Simulation summary

DFT-PBEsol gives Zn$_{3}$TeN$_{4}$ (Pmn2$_{1}$) a volume of 12.5 A^3/atom.
DFT-r2SCAN predicts that PbSnSe$_{2}$ (R$\bar{3}$m) has a volume of 28.4 A^3/atom.
DFT-PBE gives Mg$_{2}$SiGeO$_{6}$ (R3) a volume of 9.4 A^3/atom.
DFT-r2SCAN predicts that Y$_{2}$Sc$_{2}$In$_{2}$GaN$_{7}$ (Imm2) has a volume of 12.5 A^3/atom.
MACE-MPA-0 (machine-learned potential) predicts that GeSiO4 (P21/c) has a volume of 8.9 A^3/atom.
DFT-PBE gives InGa$_{2}$As$_{3}$ (Imm2) a volume of 25.8 A^3/atom.
In the lab, HfSi (Pnma) shows a volume of 16.97 Å³/atom (diffraction). DFT-PBEsol gives FeB-type HfSi (Pnma) a volume of 16.8 A^3/atom.
PET-OMat-S (machine-learned potential) gives MgCdTe2 (P3m1) a volume of 35.4 A^3/atom.